DFT results

Crystal & Space group & Case & Method & Remark & Result & measured \\
\hline
Ti4In & - & (010) film, about 8 Å thick ({001} on the underlying tetragonal axes), with Tl for the outermost In & WC & - & DOS near EF (about ±0.2 eV) 1.408 states/eV per atom; spin polarization near the Fermi level 6.95 %; highest spin magnetic moment among all atomic sites 0.854 μB & - \\
HfTe & - & thin (11-20)-oriented layer, thickness of about 7 Å, with substitution of the outermost Te by S & rev-vdW-DF2 & - & DOS near EF (about ±0.2 eV) 0.501 states/eV per atom & - \\
PrMn₂Ge₂ & #139 & - & DFT-r2SCAN & - & DOS near EF (about ±0.2 eV) 0.715 states/eV per atom; spin polarization near the Fermi level 12.40 %; highest spin magnetic moment among all atomic sites 3.931 μB & ordered moment 2.8 μB (for Mn, 2 K, neutron diffraction) \\
Pd₂Te₃ & - & thin (10-10)-oriented layer, thickness of about 11 Å, with substitution of the outermost Te by S & optPBE-vdW & - & DOS near EF (about ±0.2 eV) 0.455 states/eV per atom & - \\
Ag₅Cu₄ & #42 & (100) slab, 7.8-Å-thick slab & HSE12 & doubtful & DOS near EF (about ±0.2 eV) 0.251 states/eV per atom & - \\
UCuAs₂ & #129 & - & DFT-PBEsol & - & DOS near EF (about ±0.2 eV) 1.647 states/eV per atom; spin polarization near the Fermi level 81.00 %; highest spin magnetic moment among all atomic sites 1.835 μB & - \\
Li₂NbF₆ & #162 & - & DFT-r2SCAN & - & DOS near EF (about ±0.2 eV) 1.484 states/eV per atom & - \\
Ca₂VIr₃ & #194 & (10-10) slab, 14.2-Å-thick slab & vdW-DF-cx & - & DOS near EF (about ±0.2 eV) 0.680 states/eV per atom & - \\
In2Al & C2/c & (001) surface, 8.9 Å film & PBEsol+D3(BJ) & doubtful & DOS near EF (about ±0.2 eV) 0.430 states/eV per atom & - \\
Ba₂As & #139 & (100) slab, 9.8-Å-thick slab & optB88-vdW & - & DOS near EF (about ±0.2 eV) 0.673 states/eV per atom & - \\
Nb₅Cu & #123 & (110) slab, 9.3-Å-thick slab & rev-vdW-DF2 & - & DOS near EF (about ±0.2 eV) 1.077 states/eV per atom & - \\
ZrNb₃N₄ & #187 & - & vdW-DF3-opt1 & - & DOS near EF (about ±0.2 eV) 0.218 states/eV per atom & - \\